1. ordered W<sub>0.8</sub>Mo<sub>0.2</sub>N (P-6m2), Vac<sub>Mo</sub><sup>0</sup>, 40 atoms per supercell, pure elements as reference: DFT (PBEsol) (remark: doubtful) ΔE<sub>f</sub> -0.9 eV
2. BaSnF4 (P4/nmm), neutral F vacancy (next to 1 Sn), 24-atom cell: r2SCAN+D3(BJ) (remark: doubtful: the run may have ended in a false, metastable or unconverged electronic or spin state) net spin magnetic moment per cell 0.333 μB, maximum local spin moment 0.083 μB
3. HfSnS<sub>2</sub>Se<sub>2</sub> (Pm): PET-OMat-S+D3(BJ) (machine-learned potential) (remark: without LO-TO splitting) highest optical phonon frequency at Γ 312 cm⁻¹
4. BeZn3S4 (R3m), neutral Zn-on-Be antisite, 32-atom cell: r2SCAN meta-GGA calculated largest gap near E<sub>F</sub> 3.135 eV, calculated occupied-unoccupied gap 3.135 eV
5. (111) bcc Fe surface (Im-3m), 6.4 Å slab: DFT (PBEsol) electron work function 4.1 eV [lab value: work function 4.81 eV ((111) face)]
6. Ge (P6<sub>3</sub>/mmc): DFT (PBE) D(E) averaged from about 0.2 eV below to about 0.2 eV above E<sub>F</sub> 0.463 states/eV per atom, average v<sub>F</sub> 12.02 10⁵ m/s
7. SrHf<sub>5</sub> (P2/m): r2SCAN meta-GGA V/N 25 Å3/atom
8. Tl<sub>4</sub>In<sub>3</sub>GaSe<sub>8</sub> (P-42m): DFT (PBEsol) harmonic mean of the directional hole effective masses 0.422 m₀, TlInSe<sub>2</sub>–TlGaSe<sub>2</sub> mixing energy (I4/mcm endmembers as reference) 3.000 meV per atom